Simulation summary

MACE-MPA-0 (machine-learned potential) gives Ca2Nb2O7 (C2/m) an enthalpy of formation of -3.0 eV per atom. When Ca2Nb2O7 (P21) is measured, the formation enthalpy is -3.153 eV/atom (298.15 K).
DFT-r2SCAN predicts that MnRhP (P-62m) has an enthalpy of formation of -0.8 eV per atom.
DFT-PBEsol predicts that Mg2Zn3Se2O3 (P1, #1) has an enthalpy of formation of -1.4 eV per atom.
PET-MAD-S 1.6 (machine-learned potential) predicts that MgScRhPt (F-43m, #216) has an enthalpy of formation of -1.0 eV per atom.
DFT-HSE06 predicts that GdGa2Sb (P4/mmm, #123) (remark: doubtful: it includes the strain energy of another functional's geometry) has an enthalpy of formation of -0.5 eV per atom.
DFT-r2SCAN gives V2MoSe6 (P-1, #2) (remark: doubtful: it includes the strain energy of another functional's geometry) an enthalpy of formation of -0.7 eV per atom.
DFT-PBEsol gives K2WF6 (P-62m) an enthalpy of formation of -2.3 eV per atom.
DFT-PBEsol gives Ag3BiSe4 (I-42m, #121) an enthalpy of formation of 0.0 eV per atom.